Compound	Symmetry	System	Functional	Remark	Calculated Eg^dir [eV]	measured
InSb3Se2Te4	Cm	-	HSE	doubtful: the step to a band edge, which was taken from another method's bands, may not hold here	0.420	-
YGaAl4N6	Cm, monoclinic	-	rev-vdW-DF2	-	2.942	-
KO3Br	R3m, rhombohedral	-2% (0001) biaxial strain	PBEsol+D3	doubtful: it relaxed to a cell whose proportions differ from the given one's by over 8%	2.776	-
ZrGe2SiO8	Cmmm, orthorhombic	+0.8% (001) biaxial strain	revPBE	-	1.485	-
YGa2N3	P2_1/m, monoclinic	-	GGA-PBE	-	1.052	-
zircon-type yttrium arsenate	-	-	HSE06@PBE	-	6.013	-
AlPO4 (aluminum phosphate)	I-4, tetragonal	+2% biaxial strain in (001), no Poisson relaxation	GW (G₀W₀@PBE)	-	8.924	-
CaLaAlO4	I4mm, tetragonal	constrained to the SrLaAlO4 lattice	HSE06@PBE	-	5.396	-
ZnSn3O4	P4mm, tetragonal	-	HSE06@PBE	-	2.300	-
antifluorite lithium telluride	-	-	DFT-LDA	-	2.973	-
ZrSe2 (zirconium diselenide)	P-3m1, trigonal	-	PBE+D3(BJ)	doubtful: the gap is so narrow that the bands may be crossed or inverted	0.944	smallest direct gap 1.61 eV
Pb3HfTi2O9	Pmm2	-	GGA-PBE	-	2.321	-
β-NaS	P63/mmc	-	GW (G₀W₀@PBE)	-	2.872	-
ordered PbZr0.5Ti0.5O3	Pmm2, orthorhombic	-1.2% (010) biaxial strain	DFT-LDA	-	2.197	-
InN (indium nitride)	-	-	HSE06+D4	-	0.564	band gap 0.7 eV (wurtzite, 298 K, approximate)
SrCa3Zn2N4	Amm2	+1.5% biaxial strain in the (001) plane	r²SCAN	-	1.227	-
LaAl2ScO6	P3m1, trigonal	-	HSEsol	-	4.366	-
LuPdBi	F-43m, cubic	constrained to the LuNiBi lattice	GGA-PBEsol	doubtful: the gap is so narrow that the bands may be crossed or inverted	0.293	-
InB5N6	P-62m, hexagonal	under an applied pressure of 6 GPa	DFT-LDA	-	1.712	-
PbSnO3 (lead metastannate)	P4mm, tetragonal	-	GW (G₀W₀@LDA)	-	3.780	PbSnO3 (Fd-3m): band gap 2.8 eV (powder, UV-vis diffuse reflectance)
8H-silicon carbide	-	+1.6% (10-10) biaxial strain	WC	-	2.726	unstrained SiC (cubic, F-43m): smallest direct gap 6.0 eV (300 K)
BaAl2ZrO6	R32, rhombohedral	-	RPBE	-	3.116	-
Pb2ZrSnO6	Amm2, orthorhombic	+2% (001) biaxial strain	GGA-PBEsol	-	2.235	-
ordered K0.5Li0.5TaO3	C2, monoclinic	-	PBE0@PBE	-	6.994	-